Crystal & Space group & System & Theory & Remark & Result & experiment \\
\hline
red bronze KMo$_3$O$_9$ & C2/m & - & revTPSS & - & spin moment per Mo atom 0.00 μB & - \\
rhodochrosite (MnCO3) & R-3c & - & r2SCAN0 & in its own antiferromagnetic order & net spin moment 0.0 μ_B/atom & - \\
Cu$_2$MgSiS$_4$ & Pmn2$_1$ & - & revPBE+D3 & - & mean atomic volume 18 Å³/atom & volume 18.83 Å³/atom (293 K, diffraction) \\
CdCl2-type NiI2 & R-3m & - & revPBE+D3 & D3 may have made this false & lattice parameter along the a axis 3.886 angstrom; lattice constant c 18.558 angstrom & a = 3.9 Å (rhombohedral layered, hexagonal setting, XRD) \\
epsilon-FeSi & P2$_1$3 & - & r2SCAN-L & - & calculated minimum direct band gap 0.25 eV & smallest direct gap 0.07 eV (cubic FeSi (B20), single crystal, 7 K, spectroscopic ellipsometry) \\
hexagonal La2O3 & P-3m1 & - & r2SCANh & - & C33 136 GPa; C44 65.5 GPa; C66 44.3 GPa & - \\
Mg2Si & Fm-3m & - & B3LYP & without LO-TO splitting & ω$_{max}$(Γ) 264 cm-1 & highest zone-centre phonon 266.9 cm⁻¹ (300 K, infrared-active TO mode) \\
Eu$_9$MgB$_{20}$O$_{41}$S$_2$ & P6$_3$/m & - & DFT-r2SCAN & - & net spin moment 0.8 μ_B/atom & - \\
dhcp La & P6$_3$/mmc & - & DFT-HSE06 & - & B$_0$ 25 GPa & bulk modulus 27.85 GPa (298 K) \\
La4FeSb2S10 & Pbcm & - & HSEsol & - & spin moment per Fe atom 3.31 μB & - \\
SnP$_2$S$_6$ & R3 & r2SCAN+rVV10 optimized structure & DFT-HSE06 & - & calculated electronic band gap 2.2 eV & band gap 2.3 eV (layered rhombohedral R3, single crystal, UV-Vis-NIR transmission) \\
half-Heusler LaPdBi & - & - & optB88-vdW & - & lattice parameter along the a axis 6.944 angstrom & a = 6.82 Å \\
SnGeS$_3$ & P2$_1$/c & r2SCAN+rVV10 optimized structure & HISS & - & calculated minimum direct band gap 2.62 eV & band gap 2.23 eV \\
Sc$_2$Co & I4/mcm & - & vdW-DF3-opt2 & - & lattice parameter along the a axis 6.223 angstrom; lattice constant c 5.592 angstrom & a = 6.374, c = 5.616 Å (CuAl2 type) \\
iodargyrite (AgI) & - & - & MS2 & - & B$_0$ 29 GPa & bulk modulus 24 GPa (295 K) \\
Pb$_3$Bi(PO$_4$)$_3$ & Cc & at the r²SCAN equilibrium geometry & G0W0 from HSE06 & - & calculated electronic band gap 6.4 eV & - \\
211 MAX phase V$_2$AlC & - & - & PBE+D3 & - & longitudinal sound velocity 8.67 km s⁻¹; transverse sound velocity v$_t$ 5.33 km s⁻¹; θ$_{Debye}$ 773 K & longitudinal speed of sound 7.989 km/s (polycrystal, ultrasonic speeds of sound), transverse speed of sound 4.91 km/s (by ultrasonic pulse echo, on a polycrystal), Debye temperature 658 K (211 MAX phase, calorimetric) \\
rhombohedral B4C & R-3m & - & r2SCAN+rVV10 & - & C33 548 GPa; C44 154 GPa; C66 204 GPa & - \\
rocksalt RbBr & Fm$\bar{3}$m & - & vdW-DF-cx & - & C33 33.5 GPa; C44 3.5 GPa; C66 3.5 GPa & C44 4.08 GPa (at 4.2 K, on a single crystal) \\
Ag$_2$MoI$_4$O$_{14}$ & C2/c & - & DFT (LDA) & - & mean atomic volume 13 Å³/atom & volume 14.80 Å³/atom (293 K, diffraction) \\
UAl3 & Pm-3m & - & r2SCAN-L & - & mean atomic volume 20 Å³/atom & volume 19.23 Å³/atom (diffraction) \\
calcite-type VBO$_3$ & - & - & DFT-r2SCAN & - & mean atomic volume 9 Å³/atom & volume 8.64 Å³/atom (diffraction) \\
Ba$_3$NiTa$_2$O$_9$ & P$\bar{3}$m1 & - & PBE0 & - & formation enthalpy -3.0 eV per atom & - \\
orthorhombic bixbyite Mn$_2$O$_3$ & - & - & BLYP & in its own antiferromagnetic order & net spin moment 0.0 μ_B/atom & - \\